Ga1 In1 N2 in P3m1 (-1% [0001] uniaxial strain) was studied in DFT (PBEsol), where its calculated smallest direct gap equals 0.368 eV. As measured, In0.5Ga0.5N (alloy, wurtzite, P63mc) has a band gap of 1.75 eV (film, 295 K, optical absorption).
Mg1 Se2 Zn1 in P-4m2 (under +0.75% shear between [100] and [001]) was studied in DD-r²SCANH, where its calculated smallest direct gap equals 3.407 eV.
Within HSE06 hybrid DFT, Ge3Si6C in Cm (+3% uniaxial strain along [001]) is found to have a calculated smallest direct gap of 0.976 eV, an energy relative to the unstrained cell of 10.79 meV/atom and a uniaxial stress, positive in tension of 6.101 GPa.
Within HSE06 hybrid DFT, wurtzite-stannite Cu2CdSiSe4 (+2% [100] uniaxial strain) is found to have a calculated smallest direct gap of 1.545 eV, an energy relative to the unstrained cell of 1.956 meV/atom and a uniaxial stress, positive in tension of 1.382 GPa.
B1 Mg3 N3 in P4/mmm (-2% (001) biaxial strain) was studied in mBJ, where its calculated smallest direct gap equals 1.546 eV.
Ge1 Mg1 S4 Zn1 in I-4 (with the lattice vectors of CdZnGeS4) was studied in DD-RSH-CAM, where its calculated smallest direct gap equals 4.121 eV.
Cd1 Cl6 Cs1 Tl1 in P312 was studied in evGW@r²SCAN, where its calculated smallest direct gap equals 5.825 eV.
Within HSE06 hybrid DFT, CsRbLiRhBr6 in P3m1 (+3% biaxial strain in the (11-20) plane) is found to have a calculated smallest direct gap of 2.939 eV.
Within rev-vdW-DF2, Al1 K1 S2 in I-42d is found to have a calculated smallest direct gap of 3.561 eV.
2H-WSe2 in P63/mmc (+1.5% uniaxial strain along [11-20]) was studied in HSEsol, where its calculated smallest direct gap equals 1.836 eV. Experiment gives unstrained WSe2 (2H, P63/mmc) a smallest direct gap of 1.78 eV (single crystal, 117 K, A exciton series limit, n = 2 to 5, thickness above 200 nm, exciton absorption series).
I1 La1 Li1 N1 in R3m was studied in r²SCAN0, where its calculated smallest direct gap equals 4.064 eV.
Ca1 Mg1 S1 Se1 in Amm2 was studied in HSE06 hybrid DFT, where its calculated smallest direct gap equals 3.565 eV.
Ag3 I4 Li1 in I-42m (+1% (001) biaxial strain) was studied in GFN1-xTB (tight binding), where its calculated smallest direct gap equals 2.889 eV.
F1 K1 O2 Se1 in P2_1/m (+1.6% [100] uniaxial strain) was studied in HSE06 hybrid DFT, where its calculated smallest direct gap equals 5.225 eV, its energy relative to the unstrained cell equals 0.520 meV/atom and its uniaxial stress, positive in tension equals 0.506 GPa.
Cl1 O1 Y1 in R-3m was studied in DSH, where its calculated smallest direct gap equals 8.094 eV.
Within DFT-LDA, Ba1 S3 in P-42_1m ((001) plane strained biaxially by +1.5%, remaining dimensions unchanged) is found to have a calculated smallest direct gap of 1.226 eV. In experiments on Ba1 S3 (P-421m), the optical gap is 2.6 eV (give or take 0.1, at room temperature, from a Tauc plot of transmittance, on a polycrystalline film).